Benchmark for Tb2Ge2O7 (P41212)

Volume
- experiment: 13.32 Å³/atom (diffraction)
- calculated, r2SCAN+rVV10: 13.1 Å³/atom
- calculated, r2SCAN: 13.22 Å³/atom